Q: What does r2SCAN meta-GGA give for Na2PdGe [P63/mmc]?
A: The volume per atom is 22 Å^3/atom.

Task: estimate the r2SCAN meta-GGA result for CuNi3O4 [I4/mmm].
Answer: volume per atom 9 Å^3/atom

Task: estimate the r2SCAN meta-GGA result for Fe6Ge2B [P-62m].
Answer: volume per atom 11 Å^3/atom

When LiAlGe (F-43m) is measured, the volume is 17.81 Å³/atom (293 K, diffraction).
Q: What does DFT (PBE) give for LiAlGe [F-43m]?
A: The volume per atom is 18 Å^3/atom.

Q: What does DFT (PBE) give for Mn2Hf2Ta3O13 [C2/m]?
A: The volume per atom is 14 Å^3/atom.

Q: What does HSE06 hybrid DFT give for Ra2BiTaO6 [R3]?
A: The volume per atom is 18 Å^3/atom.

Task: estimate the r2SCAN+rVV10 result for LuThBi [P4/nmm].
Answer: volume per atom 30 Å^3/atom

Task: estimate the DFT (PBEsol) result for Na2B2F7(BF4) [P1].
Answer: volume per atom 13 Å^3/atom

Q: What does r2SCAN+rVV10 give for RbAc2AsS2 [P-3m1]?
A: The volume per atom is 33 Å^3/atom.

When ZrSiTe (P4/nmm) is measured, the volume is 21.66 Å³/atom (295 K, diffraction).
Q: What does r2SCAN+rVV10 give for ZrSiTe [P4/nmm]?
A: The volume per atom is 22 Å^3/atom.

Q: What does r2SCAN+rVV10 give for Cs3Zn2F7 [I4/mmm]?
A: The volume per atom is 17 Å^3/atom.

Experimentally, LaCu4P3 (P4/nmm) has a volume of 15.40 Å³/atom (90 K, diffraction).
Q: What does r2SCAN meta-GGA give for LaCu4P3 [P4/nmm]?
A: The volume per atom is 15 Å^3/atom.

As measured, InSb (F-43m) has a volume of 33.98 Å³/atom (diffraction).
Q: What does DFT (PBE) give for InSb-I?
A: The volume per atom is 37 Å^3/atom.

Task: estimate the r2SCAN meta-GGA result for Cr7Se9Cl3 [P1].
Answer: volume per atom 22 Å^3/atom

Task: estimate the r2SCAN meta-GGA result for CaPb2TeO6 [P21/c].
Answer: volume per atom 14 Å^3/atom

Task: estimate the r2SCAN meta-GGA result for ZrTiAs2 [P63mc].
Answer: volume per atom 19 Å^3/atom